DFT results

Calculations on t-Te with LDA (remark: doubtful) yield a Hill-averaged shear modulus GH of 25.70 GPa, a Hill-averaged Young's modulus of 63.86 GPa, an elastic constant C11 of 61.08 GPa, an elastic constant C12 of 15.51 GPa, an elastic constant C13 of 37.82 GPa and an elastic constant C33 of 95.11 GPa. Experiment gives Te (P3121) a shear modulus of 15.7 GPa (291 K), a Young's modulus of 41 GPa, a C11 of 32.8 GPa (trigonal, adiabatic), a C12 of 8.6 GPa (trigonal, single crystal), a C13 of 24.9 GPa (trigonal, single crystal, 298 K) and a C33 of 71.7 GPa (single crystal).
Calculations on BP [R-3m, No. 166] with GFN1-xTB (tight binding) yield a Hill-averaged shear modulus GH of 125.2 GPa, a Hill-averaged Young's modulus of 299.1 GPa, an elastic constant C11 of 325.7 GPa, an elastic constant C12 of 73.40 GPa, an elastic constant C13 of 67.15 GPa and an elastic constant C33 of 407.7 GPa. Experimentally, BP (F-43m) has a shear modulus of 136 GPa and a Young's modulus of 324 GPa.
Calculations on In4AlGa3N7Sb [Pm] with PET-MAD-S 1.6 (machine-learned potential) yield a Hill-averaged shear modulus GH of 64.67 GPa and a Hill-averaged Young's modulus of 167.3 GPa.
With LDA, we obtain for ordered CsSnBr1.5I1.5 [Pmmm, No. 47] (remark: doubtful) a Hill-averaged shear modulus GH of 9.10 GPa, a Hill-averaged Young's modulus of 24.05 GPa, a νH of 0.322, a longitudinal acoustic velocity (polycrystalline average) of 2.760 km/s, a speed of sound (shear waves, polycrystal) of 1.415 km/s and a Debye temperature from elastic wave velocities of 136.8 K.
With MACE-MPA-0 (machine-learned potential), we obtain for CuAl2B6 [C2/m, No. 12] a Hill-averaged shear modulus GH of 49.77 GPa and a Hill-averaged Young's modulus of 137.2 GPa.
Calculations on ordered Zr0.125Ti0.875N [P2/m, No. 10] with MACE-MPA-0 (machine-learned potential) yield a Hill-averaged shear modulus GH of 151.1 GPa and a Hill-averaged Young's modulus of 376.7 GPa.
Calculations on K2ClF [P4/mmm] with PBE yield a Hill-averaged shear modulus GH of 11.43 GPa, a Hill-averaged Young's modulus of 28.80 GPa, an elastic constant C11 of 34.61 GPa, an elastic constant C12 of 17.08 GPa and an elastic constant C13 of 8.13 GPa.
Calculations on GaSc5N6 [Cm, No. 8] with PET-MAD-S 1.6 (machine-learned potential) yield a Hill-averaged shear modulus GH of 65.30 GPa, a Hill-averaged Young's modulus of 171.3 GPa, a νH of 0.312, a longitudinal acoustic velocity (polycrystalline average) of 7.685 km/s, a speed of sound (shear waves, polycrystal) of 4.021 km/s and a Debye temperature from elastic wave velocities of 570.0 K.